Compound; Symmetry; Case; measured; Theory; Remark; Result
orthorhombic GeS; Cmc21, #36; -; GeS (Pnma): electronic permittivity = 14.8 (along c); r²SCAN; -; electronic contribution to the dielectric constant from r2SCAN 9.58
orthorhombic Bi2SiO5; Cmc21, #36; gap: G0W0, wavelength: 193, period: 100, width: 30, height: 150; -; Meep, on r²SCAN+rVV10 with the gap of G₀W₀@r²SCAN; -; "extinction ratio of the wire grid at 193 nm 20.0 dB; WGP transmission T (λ = 193 nm) 6 %"
hexagonal intermetallic ZnAl5; P63/mmc, #194; -; -; r²SCAN; -; "imaginary part of the interband dielectric function averaged over 800–2500 nm 115.0; average 700–1350 nm optical absorption per particle volume for a small spherical nanoparticle in water 0.8 μm² per μm³; average 400–700 nm optical absorption per particle volume for a small spherical nanoparticle in water 3.0 μm² per μm³"
cubic lithium magnesium scandium oxide LiMg6ScO8; Fm-3m, #225; -; -; r²SCAN+rVV10; -; "shear modulus G 120 GPa; elastic modulus (E) 287 GPa"
Sr3LaGe4O12; Im-3m; -; -; r²SCAN+rVV10; -; "width of the transparency window above the lowest plasmon 3.57 eV; width of the photon-energy interval showing hyperbolic behaviour 0.00 eV; C* (CIE L*C*h) 21; L* value 17; CIE a* -3; CIELAB b* -21"
hexagonal intermetallic GdFeNi2; P63/mmc, #194; -; -; r²SCAN; -; net magnetization 1.0 μ_B/atom
BaS8; C2; -; -; r²SCAN; -; "shear modulus G 6 GPa; elastic modulus (E) 16 GPa"
monoclinic Pb2In6Ni8TiZr5Hf2Li6; Cm, #8; -; -; HSE; -; formation energy from the elements -0.3 eV per atom
orthorhombic zinc gallium selenide ZnGa4Se5; Cmcm, #63; -; -; HSE06+D3; -; "calculated lowest direct bandgap 1.48 eV; calculated E_g (with SOC) 1.46 eV; calculated density 5.02 g cm⁻³; energy above the lowest-energy combination of other phases 72 meV/atom"
orthorhombic Sc4As3Se; Cmmm, #65; -; -; r²SCAN; -; electrical resistivity due to phonon scattering at 300 K in the direction of highest conductivity (r²SCAN plus any spin-orbit coupling correction) 16.33 uOhm cm
Mg4CuAg3Sb4; P-43m; -; -; r²SCANh; -; "calculated density 6.10 g cm⁻³; energy above the lowest-energy combination of other phases 11 meV/atom"
tetragonal intermetallic Pd2AgHg (213) surface; I4/mmm, #139; -; -; GGA-PBEsol; -; WF 4.8 eV
Sn3Se2S; Pnma; -; -; Meep, on r²SCAN+rVV10 with the gap of HSE06; -; "extinction ratio of the wire grid at 365 nm 40.4 dB; WGP transmission T (λ = 365 nm) 62 %"
MgTaVCoIr2Sb3; Cm; -; -; r²SCAN; -; bulk modulus B 156 GPa
tetragonal barium osmium arsenide BaOs2As2; I4/mmm, #139; gap: HSE06; -; Meep, on r²SCAN; -; "mask ΔBF between two pitches 5.8 nm; image contrast of the mask's dense lines 98.0 %"
triclinic KSbP2S6; P1, #1; -; -; r²SCAN; -; bulk modulus B 9 GPa
AgScV2Te4; R3m; -; -; r²SCAN; -; "mean free path above which phonons carry half of the heat at 300 K (Boltzmann transport, r²SCAN) 25.6 nm; four-phonon contribution to the total scattering rate of heat-carrying phonons at 300 K (BTE, r2SCAN) 16.0 %"
cubic ZnSe; -; -; band gap = 2.8 eV (0 K); DD-r²SCANH with spin-orbit coupling; -; calculated band-gap energy 2.7 eV
fcc Ir; Fm-3m; -; shear modulus = 210 GPa (fcc), Young's modulus = 527 GPa (dynamic); r²SCAN; -; "shear modulus G 239 GPa; elastic modulus (E) 593 GPa"
tetragonal intermetallic Ca2Y; I4/mmm, #139; -; -; GGA-PBEsol; -; net magnetization 0.3 μ_B/atom
Cu2GaAl3; P-4m2; -; -; r²SCAN; -; net magnetization 0.0 μ_B/atom
tetragonal La3Sr2B24H4; I4/mmm, #139; -; -; r²SCAN; -; net magnetization 0.0 μ_B/atom
cubic ZrOS; -; -; -; G0W0 with the Bethe-Salpeter equation (from r²SCAN); estimated for the indirect exciton, with the direct one at 4.15 eV; calculated G0W0+BSE optical gap 3.46 eV
rhombohedral lead bismuth telluride PbBi2Te4; R-3m, #166; temperature: 600, bands: hse06, carriers: holes, doping: 19; -; strained cells' levels (r²SCAN, without spin-orbit coupling); -; DP constant for holes 4.5 eV
trigonal lead lanthanum titanium oxide Pb4La4Ti7O24; P3, #143; -; -; r²SCANh; -; calculated band-gap energy 3.3 eV
cubic intermetallic MgNi2Al; Fm-3m, #225; -; -; r²SCAN; -; net magnetization 0.0 μ_B/atom
monoclinic calcium cobalt oxide CaCo6O12; C2/m, #12; -; -; r²SCAN+U; -; bulk modulus B 80 GPa
tetragonal mercury cadmium telluride HgCdTe2; I-42d, #122; temperature: 300; -; r²SCAN; -; lattice thermal conductivity κ_L in the c direction at 300 K from the phonon BTE with the r2SCAN functional 0.91 W/(m·K)
trigonal Ti2SeS3; P-3m1, #164; -; -; r²SCAN with spin-orbit coupling; -; signed inversion gap at the r2SCAN level (positive if normal, negative if inverted) -0.10 eV
delafossite CuLaO2; -; -; -; full matrix elements in PBEsol, on HSE06's bands; -; electron mobility calculated with full electron–phonon matrix elements 27 cm2/V·s
body-centered cubic Ag; -; -; -; r²SCAN; -; net magnetization 0.0 μ_B/atom
orthorhombic vanadium rhenium sulfide VReS4; Pbcm, #57; -; -; r²SCAN+rVV10; -; volume 17 Å³ per atom